First-principles data

B1WC gives Bi2Sr2O2Se3 (space group C2/m, No. 12) a theoretical direct gap Eg,dir of 1.954 eV.
HSE06 hybrid DFT predicts that WCa2SeO8 (space group P2/c, No. 13) (under uniaxial strain of +0.75% in the [100] direction) has a theoretical direct gap Eg,dir of 5.845 eV, an E_strain of 0.148 meV/atom and an axial stress under uniaxial loading (tensile positive) of 0.733 GPa.
r2SCAN meta-GGA predicts that Mg4ZnHgAs4 (space group P3m1) (-1.5% uniaxial strain along [0001]) has a theoretical direct gap Eg,dir of 0.609 eV.
r2SCAN meta-GGA gives Li2SiWO6 (space group R3, No. 146) a theoretical direct gap Eg,dir of 3.545 eV.
DD-r²SCANH gives PbBi2SrO6 (space group R3, No. 146) (in the unit cell of SrBi2TiO6) a theoretical direct gap Eg,dir of 3.521 eV and a median energy of optical excitations of 7.581 eV.
HSE06 hybrid DFT predicts that Ag2AsOF5 (space group Imm2, No. 44) (-2% (001) biaxial strain) has a theoretical direct gap Eg,dir of 3.321 eV, a median energy of optical excitations of 13.11 eV, an E_strain of 3.019 meV/atom and a direction-averaged in-plane stress σip (positive for tension) of -1.170 GPa.
DD-r²SCANH gives MgHgZnS3 (space group Imm2) a theoretical direct gap Eg,dir of 2.603 eV.
HSE06 hybrid DFT predicts that UBa2P2O10 (space group C2/m, No. 12) has a theoretical direct gap Eg,dir of 4.378 eV.
r²SCAN+D3(BJ) gives PtN2O2 (space group R-3m, No. 166) a theoretical direct gap Eg,dir of 2.561 eV.
GLLB-SC gives CTe2 (space group R-3m, No. 166) a theoretical direct gap Eg,dir of 2.077 eV.
evGW@r²SCAN predicts that Bi4Rh3CoS4 (space group R3, No. 146) has a theoretical direct gap Eg,dir of 1.291 eV.
B3LYP gives CaPbZn2O2S2 (space group P3m1) (on the lattice of SrPbZn2O2S2) a theoretical direct gap Eg,dir of 3.624 eV.
r²SCAN+D3(BJ) gives C16H10O4S10 (space group P-1, No. 2) (1 GPa) a theoretical direct gap Eg,dir of 0.770 eV.
HSE06+D3 predicts that perfluoronaphthalene (C10F8) has a theoretical direct gap Eg,dir of 4.082 eV.
DD-RSH-CAM predicts that MgSiO3 post-perovskite (under uniaxial strain of -1.2% in the [100] direction) has a theoretical direct gap Eg,dir of 9.206 eV. Experimentally, unstrained MgSiO3 (enstatite, Pbca) has a band gap of 8.8 eV (300 K, normal-incidence specular reflectance).
rSCAN gives Al2MgSe2S2 (space group P-4, No. 81) a theoretical direct gap Eg,dir of 3.600 eV.
mBJ gives TaLaN2O (space group Fmmm, No. 69) a theoretical direct gap Eg,dir of 1.383 eV. In experiments on TaLaN2O (alloy, Imma), the band gap is 2.0 eV (optical measurement).
evGW@r²SCAN gives Ni2Pt3Ti5Ge5 (space group C2, No. 5) (5 GPa) a theoretical direct gap Eg,dir of 1.227 eV.
HSE06@PBE gives HgLi4P2 (space group R-3m, No. 166) a theoretical direct gap Eg,dir of 2.219 eV.
WC gives AlAuSe2 (space group R-3m, No. 166) a theoretical direct gap Eg,dir of 1.465 eV.
HSE06 hybrid DFT predicts that AlB4N5 (space group I-4m2) (-1.5% biaxial strain in the (100) plane) has a theoretical direct gap Eg,dir of 4.884 eV, an E_strain of 9.024 meV/atom and a direction-averaged in-plane stress σip (positive for tension) of -14.66 GPa.
r²SCAN+D3(BJ)-ATM gives K2TaNbO6 (space group Cm) a theoretical direct gap Eg,dir of 2.836 eV.
HSE06 hybrid DFT gives SiO2 (space group Ia-3d, No. 230) a theoretical direct gap Eg,dir of 7.419 eV. Experiment gives SiO2 (P42/mnm) an optical gap of 8.75 eV (single crystal, 290 K, optical absorption threshold).
DD-r²SCANH predicts that C5H8O3 (space group C2/c, No. 15) has a theoretical direct gap Eg,dir of 11.04 eV.